First-principles data

Q: What does RS-DDH give for M'-LuTaO4 (space group P2/c) (remark: doubtful: the result may have an error that comes from the set-up or the analysis)?
A: The median of the optical transition energies is 11.10 eV.

Q: What does DFT-r2SCAN give for monoclinic GeSn5Y4 (space group C2/m)?
A: The avg. 1NN shell distance (Sn site) is 3.147 angstrom.

Task: estimate the DFT-HSE06 result for rhombohedral Ru2W3 (space group R-3m).
Answer: calculated energy band gap 0.0 eV

Task: estimate the DFT-r2SCAN result for tetragonal CrCs2F5 (space group P4/mmm).
Answer: largest atomic spin magnetic moment 2.834 μB

Task: estimate the DFT-PBEsol result for triclinic AlAs2In5P4 (space group P1).
Answer: hole eff. mass (directional harmonic avg.) 0.155 mₑ

Task: estimate the PBEsol+D3(BJ) result for InGa2Te3 (space group C2/m).
Answer: atomic volume 30 Å^3/atom

Q: What does DFT-r2SCAN give for hexagonal O3RhSr (space group P63/mmc)?
A: The calculated energy band gap is 0.0 eV.

Q: What does SCAN+rVV10 give for tetragonal Cr5Ir (space group P4/mmm) (at a pressure of 4 GPa) (remark: doubtful)?
A: The atomic volume is 12 Å^3/atom.

Task: estimate the PBE+U result for monoclinic Cs3F9Fe2Ni (space group C2).
Answer: atomic volume 18 Å^3/atom

Task: estimate the DFT-PBEsol result for rhombohedral Nb7Pt (space group R-3m).
Answer: density of states N(E) averaged over approximately E_F ± 0.4 eV 0.816 states/eV per atom, VRH shear modulus G 72.60 GPa, VRH-averaged elastic modulus E 194.4 GPa, C11 294.8 GPa, C12 150.2 GPa and C13 154.7 GPa

Q: What does PET-OMat-S (machine-learned potential) give for trigonal CsFeMnO6 (space group P-31c) (remark: not the ground state)?
A: The VRH shear modulus G is 15.43 GPa, the VRH-averaged elastic modulus E is 41.15 GPa, the highest phonon frequency at q = 0 for the cell used in the calculation is 563.3 cm⁻¹, the configurational energy (P-31m ordering taken as zero) is 14.00 meV atom⁻¹, the VRH Poisson's ratio is 0.333 and the longitudinal wave speed c_L in a polycrystal is 4.005 km/s.

Q: What does SevenNet-0 (machine-learned potential) give for Mn5Ta (space group P-62m) (remark: without LO-TO splitting)?
A: The ω_max(Γ) is 317 cm⁻¹.

Q: What does SevenNet-0 (machine-learned potential) give for rhombohedral RbSe2Y (space group R-3m)?
A: The atomic volume is 31 Å^3/atom.

Task: estimate the DFT-HSE06 result for trigonal OV6 (space group P-31m) (fixed Fe6O cell).
Answer: calculated energy band gap 0.0 eV

Task: estimate the WC result for tetragonal Co5Ta4 (space group I4/mmm).
Answer: density of states N(E) averaged over approximately E_F ± 0.2 eV 1.023 states/eV per atom

Q: What does PET-OMAD-S (machine-learned potential) give for orthorhombic Al3AsGa5Sb7 (space group Pmm2)?
A: The VRH shear modulus G is 28.21 GPa, the VRH-averaged elastic modulus E is 71.47 GPa, the VRH Poisson's ratio is 0.267, the empirical Vickers hardness estimate is 4.259 GPa, the longitudinal wave speed c_L in a polycrystal is 4.196 km/s and the polycrystalline shear wave velocity is 2.366 km/s.

Task: estimate the PBEsol+D3(BJ) result for orthorhombic C4H10N2O2 (space group Pnma) (+1.6% isotropic strain within the (100) plane).
Answer: effective mass of electrons 2.34 mₑ

Q: What does DFT-PBEsol give for CrTe2F (space group R-3m)?
A: The density of states N(E) averaged over approximately E_F ± 0.2 eV is 0.563 states/eV per atom, the ⟨v_F⟩ is 3.498 10⁵ m/s, the spin polarisation of the electronic states near the Fermi level is 32.63 % and the largest atomic spin magnetic moment is 2.746 μB.

Q: What does r2SCAN+SOC give for L10 NiPt (space group P4/mmm) (+1.2% isotropic strain within the (100) plane)?
A: The magnetic moment is 0.6 μ_B/atom.
In experiments on unstrained Ni0.5Pt0.5 (alloy, Fm-3m), the saturation moment per atom is 0.22 μB (average moment per atom).

Q: What does DFT-r2SCAN give for monoclinic Ca6LiN3Na2Se3 (space group C2/m) (+1.5% isotropic strain within the (100) plane)?
A: The longest Na bond length in the first coordination shell is 2.332 angstrom and the out-of-plane strain ε_⊥ for the (100) orientation is -0.794 %.

Task: estimate the DFT-PBEsol result for hexagonal BiSeTeTl (space group P-6m2).
Answer: elastic Debye temperature θ_D 156.1 K

Q: What does rVV10 give for monoclinic Se2SnTe2Zr (space group P2/m)?
A: The bulk modulus B is 32 GPa.

Task: estimate the DFT-PBEsol result for hexagonal NiY (space group P63/mmc).
Answer: formation enthalpy -0.3 eV atom⁻¹

Task: estimate the TASK result for monoclinic C8H10N2 (space group P21/c) (at a pressure of 8 GPa).
Answer: calculated lowest direct band-gap energy E_dir 6.293 eV